Computed values

[evGW0@r2SCAN] SrInGeH (P3m1), on the lattice of SrInSnH: computed smallest direct gap = 0.480 eV
[GLLB-SC] SnSiO4 (Cmmm, no. 65), +3% shear strain between [001] and [010]: computed smallest direct gap = 4.578 eV
[DD-RSH-CAM] RbMgH2F (P4/mmm): computed smallest direct gap = 6.831 eV
[MS0] LuCuO2 (P63/mmc), -0.5% biaxial strain in the (10-10) plane: computed smallest direct gap = 2.871 eV
[rSCAN] KCdCl2Br (P4/mmm): computed smallest direct gap = 2.724 eV
[r2SCAN+D3(BJ)] CuAu-ordered copper aluminum selenide, -0.8% uniaxial strain along [110]: computed smallest direct gap = 1.583 eV [experiment: unstrained CuAlSe2 (I-42d): band gap 2.6 eV]
[B3PW91] strontium magnesium antimonide (SrMg5Sb4) (P-3m1, no. 164): computed smallest direct gap = 2.246 eV
[HSE06] β-CuCNS (P6_3mc, no. 186), +5.4% shear strain between [0001] and [1-100]: computed smallest direct gap = 3.624 eV [experiment: CuCNS (rhombohedral beta-CuCNS, R3m): smallest direct gap 3.84 eV (film, UV-vis absorption)]
[HSE06] titanium osmium telluride (TiOsTe) (F-43m, no. 216), on the lattice of TiFeTe: computed smallest direct gap = 2.293 eV
[mBEEF] BaZnO2 (Cmcm): computed smallest direct gap = 2.889 eV
[HISS+SOC] potassium actinium lead selenide (KAcPb2Se4) (I4/mmm, no. 139): computed smallest direct gap = 0.798 eV
[DD-RSH-CAM] ZnGeTeO6 (P312): computed smallest direct gap = 5.770 eV